Computed values

CsEuI3 (Pnma) by r2SCAN+rVV10 -> volume 47.4 Å³/atom
Be2Lu2O7Si (P-421m) by r²SCAN -> volume 10.2 Å³/atom
AgCrF6Pd (Cm) by r2SCAN+U -> volume 13.9 Å³/atom
BaH2Ni3O10V2 (R-3m) by r2SCAN+U -> volume 11.6 Å³/atom [measured: BaH2Ni3O10V2 (C2/m): volume = 11.60 Å³/atom (293 K, diffraction)]
LiScGe (P63mc) by r²SCAN -> volume 17.1 Å³/atom
Br2C3Hf4 (P-3m1) by r2SCAN+rVV10 -> volume 16.2 Å³/atom
RbCuF3 (Pbam) by r²SCAN -> volume 13.9 Å³/atom
1T-Ta2CS2 (P-3m1) by r²SCAN -> volume 16.6 Å³/atom
Mn4O3F2 (Pmma) by r2SCAN+U -> volume 12.9 Å³/atom
La4O4Se3 (Imm2), nonmagnetic calculation by r2SCAN+rVV10 -> volume 21.0 Å³/atom [measured: La4O4Se3 (Amm2): volume = 21.02 Å³/atom (298 K, diffraction)]
GeAs (P63/mmc) by optB86b-vdW -> volume 23.5 Å³/atom
Mg5O12Te3 (R3) by r2SCAN+rVV10 -> volume 12.5 Å³/atom
CrO4Y (I41/a) by r²SCAN -> volume 11.7 Å³/atom [measured: CrO4Y (I41/amd): volume = 13.17 Å³/atom (diffraction)]
O2Po (P-3m1) by r2SCAN+D4 -> volume 15.9 Å³/atom [measured: O2Po (Fm-3m): volume = 14.93 Å³/atom (diffraction)]
CsO4SrV (P3) by PBE -> volume 19.4 Å³/atom
B2CoNb (Pnma) by r²SCAN -> volume 9.5 Å³/atom [measured: volume = 9.72 Å³/atom (diffraction)]
Cd3O5RbRh (P2/m) by r²SCAN -> volume 13.4 Å³/atom
Na4SO5 (C2/c) by r²SCAN -> volume 12.4 Å³/atom
ISbTe (C2/m) by r2SCAN+D4 -> volume 36.3 Å³/atom [measured: volume = 34.63 Å³/atom (diffraction)]
B2IrNb2 (Immm) by PBE -> volume 12.2 Å³/atom
CoH2MnO4 (Pm) by r²SCAN -> volume 8.8 Å³/atom
K3MnO4 (I-42m) by r²SCAN -> volume 18.2 Å³/atom
AsNiSb (Pmn21) by r²SCAN -> volume 18.6 Å³/atom
Cs3Rh8Te8 (C2/m) by PBE -> volume 29.4 Å³/atom
CrS3Y (Pnma) by r2SCAN+rVV10 -> volume 18.8 Å³/atom
Mg3Mn4O8 (R-3m) by r2SCAN+U -> volume 10.6 Å³/atom
Ac3Te6Y (R-3c) by r2SCAN+rVV10 -> volume 35.7 Å³/atom
MnO(OH) (P21) by r2SCAN+rVV10 -> volume 9.2 Å³/atom [measured: MnO(OH) (Pnma): volume = 8.72 Å³/atom (diffraction)]
α-B2O3 (P3121) by r²SCAN -> volume 9.1 Å³/atom [measured: volume = 9.05 Å³/atom (diffraction)]
BiHf2NbO8 (P1) by r²SCAN -> volume 12.5 Å³/atom
Hf3Pt15Sn2 (P4/mmm) by PBE -> volume 16.6 Å³/atom
LiNbO3-type NiO3Pb by r2SCAN+U -> volume 11.8 Å³/atom